Simulation summary

## ZnCaP(110) surface (space group C2/m), slab thickness = 3.7 Å
BEEF-vdW results
ionization potential: 4.32 eV

## β-TeO3, substitutional Li impurity at the Te site, 1/8 substitution
hybrid DFT (HSE06) results
remark: doubtful
calculated maximum bandgap in the neighbourhood of the Fermi energy: 1.087 eV
expt.: undoped TeO3 (VF3-type rhombohedral (phase I, beta-TeO3), R-3c): band gap = 3.25 eV (powder)

## Sn2Ge2Se3Te (space group Pm), I substituting for Te (3-fold site), 1 in 4
r²SCAN+rVV10 results
substitution energy E_sub: 0.28 eV

## ZnLa4Mg (space group P4/mmm), neutral Mg antisite on the Zn site, vs. pure elements, 24 atoms/cell
DFT-LDA results
remark: doubtful: it includes the strain energy of another functional's geometry
E_f: 0.28 eV

## IrMn2N (space group P-6m2)
hybrid DFT (HSE06) results
Fermi-surface average of vF: 3.571 10⁵ m/s

## GaY4AsS2 (space group P2/m), neutral missing As atom, vs. pure elements, 32 atoms/cell
DFT (r2SCAN) results
E_f: 3.88 eV

## GaIn4P4Sb(010) surface (space group Imm2), slab thickness = 4.2 Å
DFT (PBEsol) results
calculated minimum vertical band gap: 0.545 eV

## Sn2Pb4Te3Se3 (space group C2/m)
WC results
remark: doubtful: it includes the strain energy of another functional's geometry
formation energy per atom: -0.45 eV per atom

## MnTiSc2Si2 (space group P-4m2), substitutional Fe impurity at the Mn site, 1/4 substitution
MVS results
remark: doubtful
electronic DOS in a window of about ±0.4 eV centered on the Fermi energy: 0.666 states/eV per atom
spin polarisation in the vicinity of the Fermi level: -11.76 %
total spin moment per cell: 5.561 μ_B
highest spin magnetic moment among all atomic sites: 3.293 μ_B

## Sn7Rh3 (space group Im-3m), neutral Rh antisite on the Sn site (7-fold site), 40-atom host supercell, Rh-rich regime
OFR2 results
remark: doubtful: it includes the strain energy of another functional's geometry
E_f: -0.27 eV

## Cd3ZnSTe3 (space group R3m)
MACE-MPA-0 (machine-learned potential) results
G_VRH: 14.78 GPa
E_Hill: 39.44 GPa
elastic stiffness coefficient c11: 63.30 GPa
elastic stiffness coefficient c12: 28.98 GPa
elastic stiffness coefficient c13: 25.04 GPa
elastic stiffness coefficient c33: 72.81 GPa

## Pt4BaSi4 (space group I4/m)
HSEsol results
calculated E_gap: 0.00 eV

## TaBiSn2O6 (space group R3)
TM results
calculated maximum bandgap in the neighbourhood of the Fermi energy: 2.020 eV
calculated energy gap between occupied and unoccupied states: 2.020 eV

## Zn2Mg2Se3Te(010) surface (space group Cm), slab thickness = 8.3 Å
DFT (r2SCAN) results
ionization potential: 6.10 eV

## Sn2Ag2Si3GeTe8 (space group C2/m)
DFT (PBEsol) results
formation energy per atom: -0.03 eV per atom

## WV2B6(10-10) surface (space group P6/mmm), slab thickness = 13.6 Å
MACE-MPA-0 (machine-learned potential) results
γ_surf: 3.04 J/m²

## Pd4Ti3Sb4 (space group I-42m)
PET-MAD-S 1.6 (machine-learned potential) results
formation energy per atom: -0.62 eV per atom

## Sr2AsI, (11-20)-oriented slab, ~9 Å thick, indexed on the ordered crystal's axes, outermost As replaced by P
HSEsol results
calculated minimum vertical band gap: 1.831 eV

## SnGe2N4 (space group I-42d), neutral Sn antisite on the Ge site, vs. pure elements, 28 atoms/cell
AM05 results
remark: doubtful: it includes the strain energy of another functional's geometry
E_f: 0.92 eV

## VTi2HfSe8 (space group P2/m)
BEEF-vdW results
electronic DOS in a window of about ±0.4 eV centered on the Fermi energy: 0.426 states/eV per atom
spin polarisation in the vicinity of the Fermi level: 54.51 %
highest spin magnetic moment among all atomic sites: 1.326 μ_B

## Rh3Ir(100) surface (space group I4/mmm), slab thickness = 7.6 Å
MS-B86bl results
electronic DOS in a window of about ±0.2 eV centered on the Fermi energy: 1.800 states/eV per atom

## Cu8CaAs4(101) surface (space group I4/m), slab thickness = 3.6 Å
DFT (PBEsol) results
electronic DOS in a window of about ±0.2 eV centered on the Fermi energy: 0.541 states/eV per atom

## Zr2O(010) surface (space group Pnnm), slab thickness = 8.5 Å
r²SCAN+D3(BJ)-ATM results
electronic DOS in a window of about ±0.2 eV centered on the Fermi energy: 1.116 states/eV per atom

## Ba8AuAg3 (space group R-3m)
mBEEF results
electronic DOS in a window of about ±0.4 eV centered on the Fermi energy: 1.040 states/eV per atom

## SnOsNbLi(110) surface (space group F-43m), slab thickness = 11.1 Å
HISS results
work function φ: 3.87 eV

## scheelite-type MoBaO4 (space group I41/a), substitutional In impurity at the Mo site, 1/4 substitution
r²SCAN+rVV10 results
total spin moment per cell: 3 μ_B
highest spin magnetic moment among all atomic sites: 0.841 μ_B

## Bi4CuTe7 (space group P-3m1), substitutional Ti impurity at the Bi site (site 2 of 2), 1/12 substitution
HSE06+D3(BJ) results
substitution energy E_sub: -1.23 eV

## NdAlH6 (space group R-3m), (11-20) surface, 6.3 Å film
HISS results
highest spin magnetic moment among all atomic sites: 2.870 μ_B

## AlMoHf6(100) surface (space group I4/mmm), slab thickness = 11.3 Å
DFT-LDA results
electronic DOS in a window of about ±0.2 eV centered on the Fermi energy: 0.932 states/eV per atom

## HfPtCuIn (space group F-43m), (110) surface, 6.8 Å film
hybrid DFT (HSE06) results
work function φ: 4.38 eV

## PbZr2C MAX phase(11-20) surface, slab thickness = 8.4 Å
r²SCAN+SOC results
work function φ: 3.48 eV

## Nb2Ru3Ni3Al4 (space group P1), neutral Nb-on-Ru antisite (site 1 of 3), 36-atom cell, from the pure elements
r²SCAN+rVV10 results
E_f: 1.15 eV